Computed values

Sn2TaNbO7 [#8], +2% uniaxial strain along [001] / r²SCAN (remark: without LO-TO splitting) / highest phonon wavenumber at q = 0 (without LO–TO splitting): 838 cm^-1
KTlBa2Br6 [#146], on the lattice of KTlPb2Br6 / r²SCAN (remark: without LO-TO splitting) / highest phonon wavenumber at q = 0 (without LO–TO splitting): 157 cm^-1
TaWV2P4 [#42] / PET-OMat-S (machine-learned potential) (remark: without LO-TO splitting) / highest phonon wavenumber at q = 0 (without LO–TO splitting): 402 cm^-1
Ti5Si [R32] / HISS (remark: without LO-TO splitting) / highest phonon wavenumber at q = 0 (without LO–TO splitting): 409 cm^-1
ZrTa2Pd3Zn6 [#44] / PET-MAD-S 1.6 (machine-learned potential) (remark: without LO-TO splitting) / highest phonon wavenumber at q = 0 (without LO–TO splitting): 226 cm^-1
ordered Mg0.5Zn0.5SnTe2 [#12] / PBEsol (remark: without LO-TO splitting) / highest phonon wavenumber at q = 0 (without LO–TO splitting): 198 cm^-1
NaMgAuF6 [#149] / SevenNet-l3i5 (machine-learned potential) (remark: without LO-TO splitting) / highest phonon wavenumber at q = 0 (without LO–TO splitting): 410 cm^-1
ordered In0.5Al0.5P0.5As0.5 [#25], +1.5% uniaxial strain along [001], other dimensions held / PET-MAD-S 1.6 (machine-learned potential) (remark: without LO-TO splitting) / highest phonon wavenumber at q = 0 (without LO–TO splitting): 413 cm^-1
CaNa2SiSTe3 [#8] / HSE06 (remark: without LO-TO splitting) / highest phonon wavenumber at q = 0 (without LO–TO splitting): 505 cm^-1
CdTlN3O6 [#146] / r²SCAN (remark: without LO-TO splitting) / highest phonon wavenumber at q = 0 (without LO–TO splitting): 1370 cm^-1
MnAl5 [#189] / PBEsol (remark: without LO-TO splitting) / highest phonon wavenumber at q = 0 (without LO–TO splitting): 422 cm^-1
Mo3Cr [#71], +2% biaxial strain in the (001) plane, other dimensions held / PBEsol (remark: without LO-TO splitting) / highest phonon wavenumber at q = 0 (without LO–TO splitting): 266 cm^-1
cubic CeO2, +4.5% shear strain between [001] and [110] / r²SCAN+D3(BJ) (remark: without LO-TO splitting) / highest phonon wavenumber at q = 0 (without LO–TO splitting): 442 cm^-1 [lab value: unstrained CeO2 (fluorite, Fm-3m): highest zone-centre phonon 465 cm⁻¹]
LaYGaSi [F-43m] / HSE06 (remark: without LO-TO splitting) / highest phonon wavenumber at q = 0 (without LO–TO splitting): 203 cm^-1
TaSnSe2 [#187] / HISS (remark: without LO-TO splitting) / highest phonon wavenumber at q = 0 (without LO–TO splitting): 297 cm^-1
In4NPAs2 [P3m1], +3% biaxial strain in the (10-10) plane, other dimensions held / r²SCAN (remark: without LO-TO splitting) / highest phonon wavenumber at q = 0 (without LO–TO splitting): 471 cm^-1
TiV2Ru [#216], at 9 GPa / N12 (remark: without LO-TO splitting) / highest phonon wavenumber at q = 0 (without LO–TO splitting): 310 cm^-1
ordered MoS0.25Te1.75 [#156] / r²SCAN+rVV10 (remark: without LO-TO splitting) / highest phonon wavenumber at q = 0 (without LO–TO splitting): 376 cm^-1
GeO2 [#33] / PET-OMAD-S (machine-learned potential) (remark: without LO-TO splitting) / highest phonon wavenumber at q = 0 (without LO–TO splitting): 906 cm^-1 [lab value: GeO2 (rutile-type, P42/mnm): highest zone-centre phonon 873 cm⁻¹ (300 K, micro-Raman spectroscopy)]
Ir3WO8 [#71] / r²SCAN (remark: without LO-TO splitting) / highest phonon wavenumber at q = 0 (without LO–TO splitting): 773 cm^-1
CsNaS [#187] / vdW-DF3-opt1 (remark: without LO-TO splitting) / highest phonon wavenumber at q = 0 (without LO–TO splitting): 254 cm^-1
rutile IrO2, -2% uniaxial strain along [100] / PBEsol (remark: without LO-TO splitting) / highest phonon wavenumber at q = 0 (without LO–TO splitting): 756 cm^-1 [lab value: unstrained IrO2 (rutile, P42/mnm): highest zone-centre phonon 752 cm⁻¹ (Raman scattering)]
ScAuO [#129] / PBEsol (remark: without LO-TO splitting) / highest phonon wavenumber at q = 0 (without LO–TO splitting): 577 cm^-1
Zr2CSb [#194] / r²SCAN (remark: without LO-TO splitting) / highest phonon wavenumber at q = 0 (without LO–TO splitting): 527 cm^-1